{"formula": "K₆B₂Sb₂AsP", "sg": "P1, #1", "xc": "GGA-PBEsol", "static dielectric constant": 10.2}
{"formula": "V2Co", "sg": "Fmmm", "xc": "LDA", "density of states within about 0.2 eV of the Fermi level [states/eV per atom]": 1.378, "mean Fermi velocity [10⁵ m/s]": 2.711}
{"formula": "VNb₄", "sg": "R3̄m, #166", "xc": "r²SCAN", "calculated band gap [eV]": 0.00}
{"formula": "ZrNbGe2Sb2", "sg": "P4mm", "case": "-3% biaxial strain in the (001) plane", "xc": "r2SCAN+D3(BJ)", "density of states within about 0.2 eV of the Fermi level [states/eV per atom]": 0.246, "energy relative to the unstrained cell [meV/atom]": 29.66, "mean in-plane stress, positive in tension [GPa]": -8.224}
{"formula": "CaGa₂Te₄", "sg": "P4̄2m, #111", "xc": "HSE", "remark": "doubtful: it includes the strain energy of another functional's geometry", "formation energy [eV/atom]": -0.71}
{"formula": "Cr₃Co₆In₂Ga", "sg": "Immm, #71", "xc": "GGA-PBEsol", "volume [Å³/atom]": 12.2}
{"formula": "K5RbAu4BrCl", "sg": "Imm2", "xc": "r²SCAN", "mean electron effective mass [m_e]": 0.34}
{"formula": "CsNaTe", "sg": "P6̄m2, #187", "xc": "r²SCAN", "mean lattice thermal conductivity at 300 K [W/(m K)]": 0.800, "lattice thermal conductivity across the c axis at 300 K [W/(m K)]": 0.849, "lattice thermal conductivity along the c axis at 300 K [W/(m K)]": 0.703, "mean lattice thermal conductivity at 300 K with a single isotope of each element [W/(m K)]": 0.803}
{"formula": "BaAu₂P₂", "sg": "I4/mmm, #139", "xc": "PET-OMAD-S (machine-learned potential)", "elastic constant C44 [GPa]": 34.05, "Poisson's ratio (Hill average)": 0.352, "longitudinal speed of sound in a polycrystal [km/s]": 3.579, "transverse speed of sound in a polycrystal [km/s]": 1.708, "elastic Debye temperature [K]": 209.3}
{"formula": "Nb₂Al", "sg": "Fmmm, #69", "xc": "r²SCAN", "volume [Å³/atom]": 17.3}
{"formula": "Ta₃In", "sg": "P4/mmm, #123", "case": "-1.2% biaxial strain in the (100) plane", "xc": "MS2", "calculated band gap [eV]": 0.00}
{"formula": "MgHgZn2Te4", "sg": "P-4m2", "xc": "HISS", "calculated band gap [eV]": 1.99}
{"formula": "Zr2WN3", "sg": "Immm", "xc": "HSE", "volume [Å³/atom]": 11.2}
{"formula": "CsNaIn2Br4", "sg": "P2/m", "xc": "GGA-PBEsol", "remark": "without LO-TO splitting", "highest zone-center phonon frequency [cm-1]": 114}
{"formula": "ordered AlSe₀.₅S₀.₅", "sg": "R3m, #160", "xc": "PBEsol+D3", "bulk modulus [GPa]": 35}
{"formula": "CsLi2SeCl", "sg": "I4mm", "xc": "HSE", "calculated band gap [eV]": 4.15}
{"formula": "Mg2ZrO4", "sg": "Pbam", "xc": "SevenNet-l3i5 (machine-learned potential)", "lowest optical phonon at the zone centre (negative if imaginary) [cm⁻¹]": -74.13}
{"formula": "CuC₂N₂O₂", "sg": "P1̄, #2", "xc": "HSE06+D3(BJ)", "remark": "not the ground state", "volume [Å³/atom]": 12.9}
{"formula": "CoGeN₂", "sg": "P6₃/mmc, #194", "xc": "LDA", "volume [Å³/atom]": 9.9}
{"formula": "In₂Ge₂O₇", "sg": "C2/m, #12", "case": "on the lattice of Y2Ge2O7", "xc": "r²SCAN", "static dielectric constant": 12.8}
{"formula": "Zr₂CSb", "sg": "P6₃/mmc, #194", "xc": "rev-vdW-DF2", "density of states within about 0.2 eV of the Fermi level [states/eV per atom]": 0.516}
{"formula": "BaPt3P", "sg": "P4mm", "case": "on the lattice of SrPt3P", "xc": "HSE", "calculated band gap [eV]": 0.00}
{"formula": "ordered Sc₀.₅Al₀.₅N", "sg": "C2/m, #12", "case": "+2% uniaxial strain along [100]", "xc": "r²SCAN", "energy relative to the unstrained cell [meV/atom]": 5.667, "uniaxial stress, positive in tension [GPa]": 9.362}
{"formula": "CaMgSi", "sg": "P4/nmm, #129", "experiment": "CaMgSi (Pnma): volume = 22.68 Å³/atom (100 K, diffraction)", "xc": "r²SCAN", "volume [Å³/atom]": 23.3}
{"formula": "Na₃WO₃F₃", "sg": "R3, #146", "xc": "PET-MAD-S 1.6 (machine-learned potential)", "remark": "without LO-TO splitting", "highest zone-center phonon frequency [cm-1]": 914}
{"formula": "SnGeSiO₆", "sg": "P312, #149", "case": "-4.5% biaxial strain in the (0001) plane, other dimensions held", "xc": "N12", "mean electronic relative permittivity": 3.650, "long-wavelength refractive index (mean over directions)": 1.910, "birefringence (extraordinary less ordinary index)": -0.006}
{"formula": "La₃MoO₆", "sg": "R3̄, #148", "xc": "HISS", "remark": "not the ground state", "net magnetic moment [μB/atom]": 0.30}
{"formula": "Mg₂RuCd", "sg": "Imm2, #44", "case": "on the lattice of Mg2RuIn", "xc": "r²SCAN", "electron-phonon coupling constant λ": 0.407, "electrons' mean free path at 300 K [nm]": 6.296}
{"formula": "Ag₂SnCdCl₆", "sg": "R3, #146", "xc": "GGA-PBEsol", "remark": "without LO-TO splitting", "highest zone-center phonon frequency [cm-1]": 241}
{"formula": "Ag₂GaScS₄", "sg": "I4̄, #82", "xc": "r²SCAN", "hole mass (harmonic mean over directions) [m_e]": 2.157}
{"formula": "TaAlRu3", "sg": "Cmcm", "xc": "r²SCAN", "lowest optical phonon at the zone centre (negative if imaginary) [cm⁻¹]": 74.56}
{"formula": "Al₂PAsO₈", "sg": "Cmmm, #65", "case": "+1.2% shear strain between [001] and [100]", "xc": "mTASK", "calculated band gap [eV]": 3.77}